DFT results

Formula & Space group & Case & Functional & V/N [Å³ per atom] & experiment \\
\hline
Hf$_3$NbC$_2$N$_2$ & P$\bar{6}$m2 & - & DFT-HSE06 & 11.7 & - \\
scheelite-type ScVO$_4$ & I4$_1$/a & - & r2SCAN+rVV10 & 10.3 & ScVO4 (I41/amd): volume = 11.72 Å³/atom (diffraction) \\
SnC$_5$Si$_2$ & I$\bar{4}$ & - & GFN1-xTB (tight binding) & 10.0 & - \\
rock-salt BaSe & Fm$\bar{3}$m & - & PET-MAD-S 1.6+D3(BJ) (machine-learned potential) & 36.0 & volume = 35.94 Å³/atom (diffraction) \\
Sr$_2$MgZnN & P4/mmm & - & rev-vdW-DF2 & 23.8 & - \\
CsAuS2 & P4/mbm & - & PET-MAD-S 1.6+D3(BJ) (machine-learned potential) & 28.7 & - \\
Y3Zn2Al & C2/m & - & DFT-PBEsol & 22.2 & - \\
Ga$_2$AlPSb$_2$ & P3m1 & +1% biaxial strain in the (10-10) plane & HISS & 26.0 & - \\
ordered Si$_{0.75}$Ge$_{0.25}$O$_2$ & P$\bar{4}$ & - & DFT-r2SCAN & 15.0 & - \\
InGa$_2$TeSe$_2$ & P3m1 & +3.6% biaxial strain in the (0001) plane & HSE06+D3(BJ) & 28.0 & - \\
Mn$_2$Ga$_2$Ge & P$\bar{3}$m1 & - & SevenNet-0 (machine-learned potential) & 15.1 & - \\
KRbZrClI$_3$Br$_2$ & P1 & - & DFT-PBEsol & 36.5 & - \\